{"formula": "CN₄Zr₂", "sg": "#164", "xc": "r2SCAN", "remark": "without LO-TO splitting", "top zone-centre optical mode [cm^-1]": 2107}
{"formula": "H₂Lu₂SeTe", "sg": "#187", "case": "2 + 2 superlattice", "xc": "PBEsol", "mean atomic volume [Å³ per atom]": 16.2}
{"formula": "CaGaAlSe2S2", "sg": "P21", "xc": "HSE06", "calculated energy gap [eV]": 2.33}
{"formula": "CSe₂Ta₂", "sg": "#166", "xc": "r²SCAN+D3(BJ)", "mass density [g/cc]": 10.21, "average nearest-neighbor distance [Å]": 2.383, "lattice constant a [Å]": 3.319, "unit cell dimension c [Å]": 27.18, "average of the 3 shortest interatomic distances from the Ta site [Å]": 2.234}
{"formula": "B35 FeGe", "case": "-3.6% uniaxial strain along [1-100]", "xc": "PBEsol", "remark": "without LO-TO splitting", "top zone-centre optical mode [cm^-1]": 359, "experiment": "unstrained FeGe (cubic B20, P213): highest zone-centre phonon 290 cm⁻¹ (single crystal, far-infrared reflectivity)"}
{"formula": "CaI₆In₂Pb", "sg": "#146", "xc": "PET-OMat-S (machine-learned potential)", "elastic modulus C44 [GPa]": 5.55, "maximum zone-centre vibrational frequency of the computational cell [cm^-1]": 144.4, "Voigt-Reuss-Hill Poisson ratio ν_VRH": 0.375, "longitudinal wave velocity of the polycrystalline aggregate [km s⁻¹]": 2.129, "transverse sound velocity v_t of the polycrystalline aggregate [km s⁻¹]": 0.953, "Θ_D (elastic) [K]": 89.23}
{"formula": "Au3Zn", "sg": "P-6m2", "xc": "optB86b-vdW", "minimum optical phonon frequency ω_min at the Γ point (imaginary modes negative) [cm^-1]": 39.92}
{"formula": "B₂GaSb₃", "sg": "#44", "xc": "r2SCAN", "formation energy per atom [eV atom⁻¹]": 0.24}
{"formula": "Al5Sb2As3", "sg": "Cm", "xc": "PET-OMAD-S (machine-learned potential)", "formation energy per atom [eV atom⁻¹]": -0.29}
{"formula": "Ga₂ScY", "sg": "#38", "xc": "r2SCAN", "mass density [g/cc]": 5.163, "average nearest-neighbor distance [Å]": 2.756, "lattice constant a [Å]": 3.978, "unit cell dimension b [Å]": 4.191, "unit cell dimension c [Å]": 10.54, "average of the 9 shortest interatomic distances from the Ga site [Å]": 2.905}
{"formula": "CsF₆Os", "sg": "#148", "case": "+1.5% uniaxial strain along [1-100]", "xc": "HSE06", "maximum local spin moment [Bohr magnetons]": 1.728, "strain energy [meV per atom]": 0.175, "axial stress under uniaxial loading (tensile positive) [GPa]": 0.252}
{"formula": "ZrPtAl", "sg": "P-62m", "xc": "SOGGA", "calculated energy gap [eV]": 0.00}